[HSE06 hybrid DFT] ordered GaP0.75Sb0.25 (No. 160), neutral Ga-on-P antisite defect (Ga_P) (site 2 of 3), calculated in a cell of 32 atoms (remark: doubtful: the moment doesn't fit the electron count, so bands are partly filled on this k-mesh): calculated largest gap near E_F = 0.343 eV, calculated electronic gap between occupied and empty levels = 0.000 eV, M_tot per cell = 0.504 μB, largest atomic spin magnetic moment = 0.066 μB
[r2SCAN+rVV10] GeBi4Te7 (P-3m1): calculated largest gap near E_F = 0.730 eV, calculated electronic gap between occupied and empty levels = 0.730 eV [measured: band gap 0.21 eV (electrical resistivity)]
[HISS] TiSn4Se10 (No. 164), neutral missing Se atom (v_Se) (site 5 of 5), calculated in a cell of 45 atoms: calculated largest gap near E_F = 0.995 eV, calculated electronic gap between occupied and empty levels = 0.995 eV
[DFT (PBEsol)] MgTlF3 (Pm-3m), Zn substituting for Tl, 1 in 8: calculated largest gap near E_F = 2.029 eV, calculated electronic gap between occupied and empty levels = 0.658 eV
[DD-r2SCANH] VS2N3Br2 (No. 2), neutral missing Br atom (Va_Br) (1-fold site), calculated in a cell of 32 atoms (remark: doubtful: the cells may be in different spin or electronic states, so their differences needn't come from the stated change): calculated largest gap near E_F = 1.876 eV, calculated electronic gap between occupied and empty levels = 1.876 eV
[DFT-LDA] MgZnSiO4 (No. 12): calculated largest gap near E_F = 3.347 eV, calculated electronic gap between occupied and empty levels = 3.347 eV
[HSE06 hybrid DFT] CdHg2ZnTe4 (P-42m): calculated largest gap near E_F = 0.860 eV, calculated electronic gap between occupied and empty levels = 0.860 eV
[HSE06 hybrid DFT] ordered Ga0.2Al0.8P0.8As0.2 (No. 82), Si atom occupying a P lattice site (Si_P), 1 out of 16: calculated largest gap near E_F = 1.934 eV, calculated electronic gap between occupied and empty levels = 0.000 eV
[HSE06+SOC] magnesium peroxide (MgO2) (No. 205), Re atom occupying a Mg lattice site (Re_Mg), 1 out of 8 (remark: doubtful: the cells may be in different spin or electronic states, so their differences needn't come from the stated change): calculated largest gap near E_F = 1.140 eV [measured: MgO2 (Pa-3): optical gap 4.41 eV (nanostructure, UV-Vis absorption)]
[r2SCAN meta-GGA] RbCa2Cl5 (Immm): calculated largest gap near E_F = 5.361 eV, calculated electronic gap between occupied and empty levels = 5.361 eV
[optPBE-vdW] NaAgF2 (No. 166), Mg atom occupying a Na lattice site (Mg_Na), 1 out of 7: calculated largest gap near E_F = 1.806 eV, calculated electronic gap between occupied and empty levels = 0.000 eV
[rSCAN] LiHfPtAl (F-43m), neutral Pt vacancy, 32-atom cell: calculated largest gap near E_F = 0.806 eV, calculated electronic gap between occupied and empty levels = 0.806 eV
[r2SCAN0] ordered Sc0.5Ga0.5N (No. 8): calculated largest gap near E_F = 4.006 eV, calculated electronic gap between occupied and empty levels = 4.006 eV
[HSE06+D3(BJ)] 3R-molybdenum(IV) sulfide, Si atom occupying a Mo lattice site (Si_Mo), 1 out of 12: calculated largest gap near E_F = 0.608 eV, calculated electronic gap between occupied and empty levels = 0.132 eV, M_tot per cell = 2 μB, largest atomic spin magnetic moment = 0.397 μB
[HSE06 hybrid DFT] M-yttrium tantalate, Pd atom occupying an Y lattice site (Pd_Y), 1 out of 4: calculated largest gap near E_F = 2.244 eV, calculated electronic gap between occupied and empty levels = 2.244 eV, M_tot per cell = 1 μB, largest atomic spin magnetic moment = 0.652 μB [measured: undoped YTaO4 (C2/c): optical gap 5.0 eV (single crystal, absorption edge from Tauc plots of polarized transmittance)]
[HSE06 hybrid DFT] TiSi3C4 (No. 38), vanadium atom occupying a Ti lattice site, 1 out of 6 (remark: doubtful): calculated largest gap near E_F = 1.364 eV
[evGW0@r2SCAN] SrLa2RuO6 (R-3) (remark: doubtful): calculated largest gap near E_F = 1.846 eV
[evGW0@r2SCAN] Cu2HgSiS4 (Pmn21), Cr substituting for Si, 1 in 4: calculated largest gap near E_F = 0.948 eV, calculated electronic gap between occupied and empty levels = 0.948 eV
[HSE06 hybrid DFT] alpha-silver gallium oxide: calculated largest gap near E_F = 2.042 eV, calculated electronic gap between occupied and empty levels = 2.042 eV [measured: band gap 2.38 eV (α, delafossite)]
[r2SCAN meta-GGA] K2P2O5F2 (No. 15), Na atom occupying a K lattice site (Na_K), 1 out of 8 (remark: doubtful: the cell isn't fully relaxed): calculated largest gap near E_F = 5.920 eV, calculated electronic gap between occupied and empty levels = 5.920 eV
[HSEsol] Pt3PdSe8, neutral Pt-on-Pd antisite defect (Pt_Pd) in a sheet, calculated in a cell of 48 atoms: calculated largest gap near E_F = 1.418 eV, calculated electronic gap between occupied and empty levels = 1.418 eV
[PBE0] Ba3Y4O9 (No. 146), La atom occupying an Y lattice site (La_Y) (site 2 of 4), 1 out of 8: calculated largest gap near E_F = 5.482 eV, calculated electronic gap between occupied and empty levels = 5.482 eV [measured: undoped Ba3Y4O9 (R3): band gap 5.59 eV (powder, diffuse reflectance)]
[HSE06 hybrid DFT] Zn3N2 (Ia-3), Se substituting for N (site 1 of 2), 1 in 16: calculated largest gap near E_F = 0.700 eV, calculated electronic gap between occupied and empty levels = 0.000 eV [measured: Zn3N2 (cubic, Ia-3): band gap 1.23 eV (film)]
[r2SCAN meta-GGA] Rb2KMnF6 (I4/m), neutral Rb vacancy, 30-atom cell: calculated largest gap near E_F = 1.719 eV, calculated electronic gap between occupied and empty levels = 0.000 eV